Calculated properties

formula; space group; case; measured; theory; remark; result
ThCoSi3; I4mm; -; -; r2SCAN meta-GGA; -; formation energy -0.64 eV per atom
PbFCl-type PrOCl; P4/nmm; -; -; r2SCAN meta-GGA; 4f moments left out; magnetic moment 0.00 μB per atom
Li2AgPb; F-43m; -; volume = 18.61 Å³/atom (diffraction); DFT (PBE); -; volume 19.3 Å³ per atom
NaFeO2; Pna21; transition: Néel; Néel temperature = 723 K (β, weak ferromagnetism sets in at same temperature); r2SCAN fit to orders, Monte Carlo; -; Néel temperature by the fit to orders 1028 K
AgFePt2O6; Cmmm; -; -; r2SCAN+U; -; magnetic moment 0.30 μB per atom
Tl3CaBr5; Pnma; no spin; -; r2SCAN+rVV10; -; volume 35.0 Å³ per atom
CuPtTe2Cl; P3m1; -; -; r2SCAN+rVV10; -; volume 24.2 Å³ per atom
YCdO2Cl; P2/m; -; -; r2SCAN+U; -; magnetic moment 0.00 μB per atom
CsTl3F4; P63mc; -; -; HSE06 hybrid DFT; -; calculated band gap 3.94 eV
BaCu2PdO4; P4/mmm; -; -; r2SCAN meta-GGA; -; "largest atomic moment 0.48 μB; magnetisation 0.00 T; size of the spin polarisation at Fermi level 0.0 %; lead of parallel spins over the best other order -59.3 meV per magnetic atom"
LiLuGe; P63/mmc; -; -; r2SCAN meta-GGA; -; magnetic moment 0.00 μB per atom
CsCuWSe4; I-4; -; -; r2SCAN+rVV10; -; volume 28.7 Å³ per atom
CaMgIr4B4; F222; -; -; r2SCAN meta-GGA; -; magnetic moment 0.00 μB per atom
Na3Fe2CrO6; C2/m; -; -; r2SCAN+U; the magnetic order is undecided; magnetic moment 0.00 μB per atom
ZrBe2; P6/mmm; compare: mixture; -; BEEF-vdW against the same mixture; -; energy in BEEF-vdW above the mixture of its competing phases 24 meV per atom
(SBrF2)(AsF6); P21; -; -; r2SCAN+D4; -; "density 3.29 g/cm³; energy above competing phases 17 meV/atom"
cubic Ti2C; -; -; -; r2SCAN meta-GGA; -; calculated band gap 0.00 eV
LiHgAsO4; I-4; -; -; HSE06 hybrid DFT; -; calculated least direct gap 3.76 eV
KWSbO6; C2; -; -; r2SCAN meta-GGA; -; calculated band gap 3.07 eV
Fe2CoIr; P4/mmm; -; -; r2SCAN meta-GGA; -; formation energy -0.19 eV per atom
K2NiF4-type Rb2MgF4; I4/mmm; -; -; r2SCAN+rVV10; -; volume 15.8 Å³ per atom
ZnC2O4Cl2; P-1; -; -; r2SCAN+D4; -; volume 18.6 Å³ per atom
K2NbVF6; I4/m; -; -; DFT (PBE); -; "density 3.59 g/cm³; energy above competing phases 297 meV/atom; cohesive energy 4.54 eV/atom"
HfPdGa5; P4/mmm; -; -; r2SCAN meta-GGA; -; "density 8.77 g/cm³; cohesive energy 3.90 eV/atom; states at Fermi level 0.30 per eV per atom"